First-principles data

Sn5Pb4Si (R3m) was studied in SevenNet-l3i5 (machine-learned potential) (remark: doubtful: it relaxed to a cell whose proportions differ from the given one's by over 8%), where its formation energy from the elements equals 0.15 eV/atom.
tetragonal O6 Sn3 Zr1 (P4/mmm) was studied in r2SCAN (remark: doubtful: it includes the strain energy of another functional's geometry), where its formation energy from the elements equals -1.96 eV/atom.
monoclinic Hf1 O8 Sn2 Zr1 (Pm) was studied in r2SCAN (remark: doubtful: it includes the strain energy of another functional's geometry), where its formation energy from the elements equals -2.63 eV/atom.
hexagonal barium titanate (P6_3/mmc) was studied in rSCAN (remark: doubtful: it includes the strain energy of another functional's geometry), where its formation energy from the elements equals -3.25 eV/atom. As measured, BaTiO3 (P4mm) has a formation enthalpy of -3.441 eV/atom (298 K, Barin's thermochemical tables).